When titanium [Fm-3m] is calculated with PBEsol, the volume per atom is 16.7 Å³/atom. When Ti (P63/mmc) is measured, the volume is 17.66 Å³/atom (diffraction).
When cubic calcium fluoride (P = 16 GPa) is calculated with PBEsol, the volume per atom is 11.6 Å³/atom. Measurements on CaF2 (Fm-3m) at ambient pressure find a volume of 13.59 Å³/atom (298 K, diffraction).
When dhcp lanthanum [P63/mmc] is calculated with vdW-DF, the volume per atom is 39.1 Å³/atom. Experimentally, it has a volume of 37.42 Å³/atom (diffraction).
We ran MEAM (force field) on bcc vanadium (-0.5% isotropic strain within the (001) plane) and found that its volume per atom is 13.9 Å³/atom. In the lab, unstrained V (Im-3m) shows a volume of 13.78 Å³/atom (diffraction).
We ran r2SCAN on 2H-SiC [P63mc] (at 4 GPa) and found that its volume per atom is 10.1 Å³/atom. In the lab, SiC (P63mc) at ambient pressure shows a volume of 10.34 Å³/atom (diffraction).
When Hf2Ni2SnGe [P-4m2] is calculated with LDA, the volume per atom is 16.8 Å³/atom.
We ran PBE on scheelite-type calcium molybdate and found that its volume per atom is 13.4 Å³/atom. Experimentally, CaMoO4 (I41/a) has a volume of 12.99 Å³/atom (298 K, diffraction).
When Al2RhNi [P4/mmm] is calculated with PET-OMAD-S (machine-learned potential), the volume per atom is 12.5 Å³/atom.